| crystal | symmetry | case | theory | remark | top zone-centre optical mode [cm^-1] | experiment |
|---|---|---|---|---|---|---|
| calcite-type vanadium borate | R3̄c | - | PET-OMat-S (machine-learned potential) | without LO-TO splitting | 1182 | - |
| intermetallic MnFe₄Ni₁₁ | Cm | - | MACE-MPA-0 (machine-learned potential) | without LO-TO splitting | 256 | - |
| InC | P63mc | on the lattice of InN | r2SCAN | without LO-TO splitting | 606 | - |
| Sn₃SSeTe | P3m1 | - | MACE-MPA-0 (machine-learned potential) | without LO-TO splitting | 193 | - |
| 2H-gallium(III) arsenide | - | uniaxial strain ∥ [0001]: +0.75% | PBEsol | without LO-TO splitting | 268 | GaAs (P63mc): highest zone-centre phonon = 267 cm⁻¹ (nanostructure, Raman scattering at room temperature) |
| galena (lead sulphide) | - | - | PET-MAD-S 1.6 (machine-learned potential) | without LO-TO splitting | 72 | highest zone-centre phonon = 65.04 cm⁻¹ (300 K, zone-centre TO phonon) |
| hafnium mononitride | Fm3̄m | at the lattice parameters of NbN | PBEsol | without LO-TO splitting | 588 | - |
| InTaS2Se2 | Pm | +1% biaxial strain in the (100) plane, other dimensions held | PET-MAD-S 1.6+D3(BJ) (machine-learned potential) | without LO-TO splitting | 335 | - |
| CsNO | Amm2 | - | PBEsol | without LO-TO splitting | 1469 | - |
| BaAlGeH | P3m1 | - | PBEsol | without LO-TO splitting | 1247 | highest zone-centre phonon = 1250 cm⁻¹ (powder, infrared and inelastic neutron scattering) |
| zirconium molybdenum sulfide ZrMoS₄ | P6̄m2 | - | GFN1-xTB (tight binding) | doubtful: it relaxed to a cell whose proportions differ from the given one's by over 8%; without LO-TO splitting | 366 | - |
| Cu3Au-type PaIr₃ | - | - | PBEsol | without LO-TO splitting | 173 | - |